Computed values

rMS-RPBEl gives Ta2Hf5 [I4/mmm] a heat of formation of 0.1 eV atom⁻¹.
hybrid DFT (HSE06) gives gamma-magnesium hydride [Pbcn, No. 60] (Pbcn starting configuration) (remark: doubtful: it includes the strain energy of another functional's geometry) a heat of formation of -0.2 eV atom⁻¹. Experiment gives MgH2 (rutile, P42/mnm) a formation enthalpy of -75.3 kJ/mol.
hybrid DFT (HSE06) predicts that Mn2PdGe [P4/mmm, No. 123] has a heat of formation of -0.4 eV atom⁻¹.
r2SCAN+rVV10 gives SrPtGe2Si [I4mm] a heat of formation of -0.7 eV atom⁻¹.
hybrid DFT (HSE06) predicts that SrIr2O6 [P-31m, No. 162] (remark: doubtful: it includes the strain energy of another functional's geometry) has a heat of formation of -1.2 eV atom⁻¹.
DFT (r2SCAN) gives Zr2MoAu [P4/mmm, No. 123] a heat of formation of -0.4 eV atom⁻¹.
DFT-LDA predicts that Ag2NiCu [P4/mmm, No. 123] (remark: doubtful: it includes the strain energy of another functional's geometry) has a heat of formation of 0.2 eV atom⁻¹.
MS1 predicts that Sr2IrZn [R3m] has a heat of formation of -0.2 eV atom⁻¹.
AM05 gives Ca2Pd2Ru2SiGe3 [C2, No. 5] (remark: doubtful: it includes the strain energy of another functional's geometry) a heat of formation of -0.7 eV atom⁻¹.
DFT (r2SCAN) gives Na3LiZn2Ge2Se8 [P1, No. 1] a heat of formation of -0.9 eV atom⁻¹.
vdW-DF3-opt2 gives BaAuGe3 [I4mm, No. 107] a heat of formation of -0.5 eV atom⁻¹.
r2SCAN+rVV10 predicts that Ge5S2Se6Te2 [P3m1, No. 156] has a heat of formation of -0.1 eV atom⁻¹.
r2SCAN+rVV10 predicts that TaNiIr2 [I-4m2, No. 119] (remark: doubtful: it includes the strain energy of another functional's geometry) has a heat of formation of -0.4 eV atom⁻¹.
DFT (r2SCAN) predicts that PbMg2H6 [P4/mmm] has a heat of formation of 0.0 eV atom⁻¹.
DFT (PBEsol) gives InGaAs2 [Pmm2] a heat of formation of 0.0 eV atom⁻¹.
hybrid DFT (HSE06) gives InSb2Te [P-1] (remark: doubtful: it includes the strain energy of another functional's geometry) a heat of formation of -0.1 eV atom⁻¹.
DFT (r2SCAN) gives Ta2Nb2VN5 [P3m1] a heat of formation of -1.3 eV atom⁻¹.
DFT (PBEsol) predicts that In3PAsSb [Cm] has a heat of formation of -0.1 eV atom⁻¹.
DFT (PBEsol) gives barium monosilicide (BaSi) [Pnma, No. 62] a heat of formation of -0.5 eV atom⁻¹. Measurements on BaSi (Cmcm) find a formation enthalpy of -100.2 kJ/mol (powder, Knudsen effusion vapour pressures).
hybrid DFT (HSE06) predicts that MoWGe4 [Cmmm] has a heat of formation of -0.1 eV atom⁻¹.
hybrid DFT (HSE06) predicts that Sr4SnTe5 [R-3m, No. 166] has a heat of formation of -1.6 eV atom⁻¹.
DFT (r2SCAN) gives MgCd2Sn [P4/mmm, No. 123] a heat of formation of 0.0 eV atom⁻¹.
DFT (PBEsol) gives TaNb7Pt4 [I4mm, No. 107] a heat of formation of -0.4 eV atom⁻¹.
optB88-vdW predicts that Ni3SeO5 [R3, No. 146] (remark: doubtful: it includes the strain energy of another functional's geometry) has a heat of formation of -0.7 eV atom⁻¹.
DFT-LDA predicts that Zn2Pb2AsP2Sb [C2, No. 5] (remark: doubtful: it includes the strain energy of another functional's geometry) has a heat of formation of 0.1 eV atom⁻¹.
vdW-DF3-opt2 predicts that Pb4Se3Te [C2/m] has a heat of formation of -0.5 eV atom⁻¹.
RPA@r2SCAN gives Be2Ti [P6/mmm, No. 191] a heat of formation of -0.2 eV atom⁻¹.
DFT (r2SCAN) gives ZrWGe [P-62m, No. 189] a heat of formation of -0.4 eV atom⁻¹.
hybrid DFT (HSE06) predicts that Ba2PdLi [R3m] has a heat of formation of -0.4 eV atom⁻¹.
PET-OMat-S (machine-learned potential) gives Al6P2AsSb3 [P3m1] a heat of formation of -0.3 eV atom⁻¹.
r2SCAN+SOC predicts that RbCd4P2As [P4/mmm, No. 123] has a heat of formation of -0.3 eV atom⁻¹.
r2SCAN-L gives Zr3S2Se3Te [P3m1, No. 156] (remark: doubtful: it includes the strain energy of another functional's geometry) a heat of formation of -1.5 eV atom⁻¹.